DFT results

formula  symmetry  system  method  volume [Å³/atom]  measured
spinel ZnCr$_{2}$S$_{4}$  Fd-3m  under uniaxial strain of -0.5% in the [001] direction  DFT (PBE)  18.0  unstrained ZnCr2S4 (Fd-3m): volume = 17.78 Å³/atom (diffraction)
trigonal ordered Cd$_{0.5}$Zn$_{0.5}$S  P3m1  -  AM05  22.1  -
RuCoAl2  I4/mmm  +1% uniaxial strain along [100]  MACE-MPA-0 (machine-learned potential)  12.7  -
orthorhombic SnSi$_{3}$C$_{2}$Ge$_{2}$  Cmm2  pressurized to 2.5 GPa  DFT (PBEsol)  15.9  -
tetragonal ordered Hf$_{0.5}$Zr$_{0.5}$Se$_{2}$  I-4m2  -  DFT (PBEsol)  25.3  -
smithsonite (ZnCO$_{3}$)  -  -  PET-MAD-S 1.6 (machine-learned potential)  9.3  volume = 9.39 Å³/atom (diffraction)
trigonal MnTaPSb  P3m1  pressurized to 2 GPa  DFT (PBEsol)  16.1  -
orthorhombic Na$_{9}$Ga$_{4}$  Cmcm  under biaxial strain of -3% in the (001) plane  PET-OMat-S (machine-learned potential)  25.6  -
orthorhombic Zr$_{3}$Ta$_{3}$Ga$_{4}$  Amm2  under biaxial strain of +1.6% in the (001) plane  DFT (PBE)  18.6  -
wurtzite AlP  P6$_{3}$mc  under biaxial strain of +2% in the (0001) plane  MACE-MPA-0 (machine-learned potential)  21.4  -
Sn3Ge3Si4  Imm2  -  PET-OMat-S (machine-learned potential)  25.7  -
HfZr3O8  P-4m2  -1% uniaxial strain along [110]  PET-MAD-S 1.6 (machine-learned potential)  11.2  -